Within HSE12s+SOC, BaAg2Si2 in I4/mmm is found to have a volume per atom of 22 Å3/atom.
In2Ga3P3As2 in R3m (+1.5% biaxial strain in the (11-20) plane) was studied in MACE-MPA-0+D3(BJ) (machine-learned potential), where its volume per atom equals 24 Å3/atom.
trigonal SnGeSi in P-3m1 (+1.5% biaxial strain in the (0001) plane) was studied in DFT (PBEsol), where its volume per atom equals 26 Å3/atom.
Within DFT (r2SCAN), Mo2CoB2 in Immm (+1% biaxial strain in the (001) plane) is found to have a volume per atom of 10 Å3/atom.
Within OFR2, monoclinic TiNbCN in P21/m is found to have a volume per atom of 10 Å3/atom.
As measured, unstrained ZnMoO4 (P-1) has a volume of 14.27 Å³/atom (diffraction). wolframite-type ZnMoO4 (-1.5% uniaxial strain along [001]) was studied in MACE-MPA-0 (machine-learned potential), where its volume per atom equals 11 Å3/atom.
Experiment gives unstrained RbMgCl3 (P63/mmc) a volume of 25.54 Å³/atom (diffraction). Within WC, RbMgCl3 in Pm-3m (-1% biaxial strain in the (110) plane) is found to have a volume per atom of 25 Å3/atom.
Within DFT (r2SCAN), orthorhombic GaAl3AsP2Sb in Amm2 is found to have a volume per atom of 23 Å3/atom.
Within r2SCAN+D3(BJ), orthorhombic GaAlTe3 in Cmc21 is found to have a volume per atom of 29 Å3/atom.
cubic Ni3PdIn4 in Im-3m was studied in r2SCAN-L, where its volume per atom equals 16 Å3/atom.
tetragonal CuInSn in P4/nmm was studied in PET-OMat-S (machine-learned potential), where its volume per atom equals 22 Å3/atom.
chalcopyrite CuBSe2 in I-42d (-3% uniaxial strain along [110]) was studied in DFT (PBEsol), where its volume per atom equals 16 Å3/atom.
Within DFT (r2SCAN), BaCa2LaAu in P4/mmm is found to have a volume per atom of 42 Å3/atom.
Measurements on BN (F-43m) find a volume of 5.91 Å³/atom (diffraction). Within GFN1-xTB (tight binding), w-BN in P63mc is found to have a volume per atom of 6 Å3/atom.
Within DFT (r2SCAN), orthorhombic Rh2Ru in Immm is found to have a volume per atom of 14 Å3/atom.
orthorhombic Ru2Rh2Co in Immm was studied in hybrid DFT (HSE06) (remark: doubtful), where its volume per atom equals 13 Å3/atom.
Within r2SCAN+SOC, tetragonal Zr2TiAu in P42/mmc is found to have a volume per atom of 19 Å3/atom.
Within PET-MAD-S 1.6 (machine-learned potential), rhombohedral Li5Cl4F in R-3m is found to have a volume per atom of 15 Å3/atom.
In experiments on CdO (Fm-3m), the volume is 12.95 Å³/atom (diffraction). Within DFT (LDA), wurtzite CdO is found to have a volume per atom of 16 Å3/atom.
Experimentally, S (Fddd) has a volume of 25.78 Å³/atom (diffraction). Within PET-MAD-S 1.6+D3(BJ) (machine-learned potential), S in C2221 is found to have a volume per atom of 25 Å3/atom.
WTi2O6 in C2 was studied in PET-OMat-S (machine-learned potential), where its volume per atom equals 22 Å3/atom.
Within r2SCAN+SOC, tetragonal LaCuAl2Ga in I4mm is found to have a volume per atom of 19 Å3/atom.
Within BLYP, trigonal BaTa2S6 in P-31m is found to have a volume per atom of 28 Å3/atom.
tetragonal TiCu3Al4 in P4/mmm was studied in DFT (PBEsol), where its volume per atom equals 14 Å3/atom.
Measurements on HfSi (Pnma) at ambient pressure find a volume of 16.97 Å³/atom (diffraction). FeB-type HfSi in Pnma (at 7.5 GPa) was studied in r2SCAN-L, where its volume per atom equals 16 Å3/atom.
orthorhombic InGa3As2Sb2 in Amm2 was studied in PET-MAD-S 1.6 (machine-learned potential), where its volume per atom equals 27 Å3/atom.
Within DFT (r2SCAN), tetragonal FeSn4 in I4/mmm is found to have a volume per atom of 23 Å3/atom.
triclinic MgZn3Si4As8 in P1 was studied in r2SCAN+rVV10, where its volume per atom equals 22 Å3/atom.
tetragonal Li4IClBr2 in I-4 was studied in hybrid DFT (HSE06), where its volume per atom equals 26 Å3/atom.
Within AM05, orthorhombic Bi2O2S in Pnnm (at 8 GPa) is found to have a volume per atom of 16 Å3/atom.
Within DFT (LDA), cubic MgCd3S4 in P-43m is found to have a volume per atom of 23 Å3/atom.
Experimentally, Ni (Fm-3m) has a volume of 10.94 Å³/atom (diffraction). hcp Ni was studied in DFT (LDA), where its volume per atom equals 10 Å3/atom.